Computed values

## 2H-CSi
GW (G₀W₀@r²SCAN) results
calculated bandgap energy: 3.5 eV
experiment: band gap = 3.3 eV (2H)

## CN2NbTi2 (P-3m1)
r2SCAN results
E_form: -1.5 eV/atom

## ZnAlSbTe (R3m), temperature: 300
Boltzmann equation in the hybrid HSE06 results
Tr(κph)/3 at 300 K at the HSE06 level: 15.3 W m⁻¹ K⁻¹
min. principal κL (300 K, BTE, HSE06): 14.34 W m⁻¹ K⁻¹
anisotropy factor κ_lat(max)/κ_lat(min) at T = 300 K from the BTE with the HSE06 hybrid functional: 1.10
mean relative phonon linewidth at 300 K (BTE, HSE06): 0.63 %
coherence (tunnelling) conductivity normalised to total κL at 300 K (HSE06 + BTE): 0.28 %

## Li2W4O8I3Br7 (P-1)
r2SCAN results
E_form: -1.5 eV/atom

## Ti3Ru2O11 (C2/c)
r2SCAN results
lowest zone-centre optical mode frequency: 71 1/cm

## Ag2BiCaLiSn (P-4m2)
r2SCAN results
magnetic moment per atom: 0.0 μ_B/atom

## NbO4V (I4_1md)
Meep, on r²SCAN+U with the gap of HSE06 results
wire grid polarizer contrast ratio at 193 nm: 37.8 dB
optical transmission through the wire-grid polarizer (WGP) at 193 nm: 25 %

## O12Tl5V3 (C2/c)
r²SCAN+U results
density: 7.13 g/cm^3
ΔE vs. competing phases: -7 meV atom⁻¹

## Ac2Ge2O7 (Fd-3m), carriers: holes
HSE06 results
min[E_VB1(k) − E_VB2(k)] for the top two valence bands near the VBM (HSE06): 0.27 eV

## GeHf4Se9 (R-3m)
r²SCAN+rVV10 results
density: 6.90 g/cm^3
ΔE vs. competing phases: 59 meV atom⁻¹
cohesive energy: 5.24 eV/atom

## BN (Pm-3n)
r2SCAN results
E_form: 0.1 eV/atom
experiment: BN (hexagonal, P63/mmc): formation enthalpy = -254.4 kJ/mol, or -1.318 eV/atom (298 K)

## ILaMgO6 (P-31c), temperature: 300
Boltzmann equation in PET-MAD, on a structure that the potential relaxed and DFT didn't results
coherence fraction κC/κL at 300 K (MLIP, BTE): 5.04 %
τ_4ph⁻¹/τ_tot⁻¹ for heat-carrying phonons at T = 300 K (machine-learned potential, Boltzmann equation): 7.5 %
thermal-conductivity-weighted median phonon mean free path at 300 K from the BTE with a machine-learning interatomic potential: 32.8 nm
lattice contribution to the a-axis thermal conductivity at 300 K (MLFF + BTE): 7.43 W m⁻¹ K⁻¹
κL along b at 300 K (BTE, MLIP): 7.43 W m⁻¹ K⁻¹
κph ∥ c (300 K, BTE, ML potential): 5.96 W m⁻¹ K⁻¹

## AlLaO12Ti3Zn3 (R-3)
HSE06, of the electrons alone, at long wavelengths results
birefringence: 0.029
n: 2.254

## ordered ZnTe0.25Se0.75 (P-43m)
Boltzmann equation in r²SCAN+rVV10 results
fractional contribution of intermode tunnelling to κph at T = 300 K from the phonon Boltzmann equation in r2SCAN: 1.60 %
ratio of maximum to minimum directional lattice thermal conductivity at 300 K from the Boltzmann transport equation with the r2SCAN functional: 1.00
κ_lat along the lowest-conductivity axis (T = 300 K, BTE, r²SCAN): 13.91 W m⁻¹ K⁻¹
average phonon linewidth-to-frequency ratio at 300 K from the Boltzmann transport equation with r2SCAN: 1.12 %
isotropically averaged lattice contribution to the thermal conductivity at 300 K (vdW-corrected r2SCAN): 13.9 W m⁻¹ K⁻¹

## CoNi3O7 (P-1)
r2SCAN results
magnetic moment per atom: 0.1 μ_B/atom

## O6Sb2W (Fmm2)
G0W0 with spin-orbit coupling results
calculated bandgap energy: 3.9 eV
experiment: O6Sb2W (P-1): band gap = 2.38 eV (nanostructure, UV-vis absorption edge of a suspension)